Calculated properties

B2 VRu (space group Pm-3m) | vdW-DF-cx | elastic constant C44 107.0 GPa | Poisson's ratio (Hill) 0.369 | isotropic aggregate VP 6.266 km s⁻¹ | polycrystalline transverse sound velocity 2.857 km s⁻¹ | Debye temperature from elastic constants 404.8 K
GaBAsSb (space group R3m) | PET-OMat-S (machine-learned potential) | elastic constant C44 42.04 GPa
Ti-V-Mn-Co compound TiVMnCo (space group P4mm) | PET-OMat-S (machine-learned potential) | elastic constant C44 68.57 GPa | Poisson's ratio (Hill) 0.315 | isotropic aggregate VP 6.401 km s⁻¹ | polycrystalline transverse sound velocity 3.328 km s⁻¹ | Debye temperature from elastic constants 477.9 K
TiO₂ (titanium oxide) (space group P4₂/mnm), on the lattice of ZrO2 | MACE-MPA-0 (machine-learned potential) | elastic constant C44 31.85 GPa | Poisson's ratio (Hill) 0.185 | isotropic aggregate VP 4.622 km s⁻¹ | polycrystalline transverse sound velocity 2.874 km s⁻¹ | Debye temperature from elastic constants 397.7 K; vs measured: unstrained TiO2 (phase not stated): transverse speed of sound 5.13 km/s (298 K), Debye temperature 782 K; unstrained TiO2 (rutile, P42/mnm): Poisson's ratio 0.278 (single crystal, 298 K, Hill average from single-crystal constants, ultrasonic pulse), longitudinal speed of sound 9.27 km/s (polycrystal)
Ga4Te2SeS (space group P3m1) | PET-OMAD-S+D3(BJ) (machine-learned potential) | elastic constant C44 12.75 GPa | Poisson's ratio (Hill) 0.266
Ti-Nb-Co compound TiNbCo₆ (space group P4/mmm) | PET-OMat-S (machine-learned potential) | elastic constant C44 150.4 GPa | Poisson's ratio (Hill) 0.280 | isotropic aggregate VP 6.206 km s⁻¹ | polycrystalline transverse sound velocity 3.431 km s⁻¹ | Debye temperature from elastic constants 500.5 K
Nb₂TaCN₂ (space group I4mm) | SevenNet-l3i5 (machine-learned potential) | elastic constant C44 68.28 GPa | Poisson's ratio (Hill) 0.329 | isotropic aggregate VP 6.451 km s⁻¹ | polycrystalline transverse sound velocity 3.260 km s⁻¹ | Debye temperature from elastic constants 487.0 K
HfZr₄C₂N₃ (space group R3̄m) | PET-OMat-S (machine-learned potential) | elastic constant C44 157.9 GPa | Poisson's ratio (Hill) 0.236 | isotropic aggregate VP 7.249 km s⁻¹ | polycrystalline transverse sound velocity 4.263 km s⁻¹ | Debye temperature from elastic constants 607.2 K
CsCl-type HfRu | GGA-PBE | elastic constant C44 78.17 GPa | Poisson's ratio (Hill) 0.294 | isotropic aggregate VP 4.941 km s⁻¹ | polycrystalline transverse sound velocity 2.668 km s⁻¹ | Debye temperature from elastic constants 343.6 K
ordered Ge₀.₇₅Si₀.₂₅ (space group P4̄m2) | vdW-DF | elastic constant C44 51.45 GPa | Poisson's ratio (Hill) 0.196 | empirically estimated Vickers hardness 6.482 GPa | isotropic aggregate VP 5.232 km s⁻¹ | polycrystalline transverse sound velocity 3.217 km s⁻¹ | Debye temperature from elastic constants 363.3 K
L12 TiAl₃ | r²SCAN | elastic constant C44 87.87 GPa | Poisson's ratio (Hill) 0.223 | isotropic aggregate VP 8.012 km s⁻¹ | polycrystalline transverse sound velocity 4.784 km s⁻¹ | Debye temperature from elastic constants 632.8 K; vs measured: TiAl3 (I4/mmm): Poisson's ratio 0.18; TiAl3 (I4/mmm): Debye temperature 681 K (single crystal, 295 K, from elastic constants, ultrasonic velocities)
SnPbSi₆ (tin lead silicide) (space group R3m) | GGA-PBE | elastic constant C44 37.00 GPa | Poisson's ratio (Hill) 0.239 | isotropic aggregate VP 5.341 km s⁻¹ | polycrystalline transverse sound velocity 3.126 km s⁻¹ | Debye temperature from elastic constants 356.2 K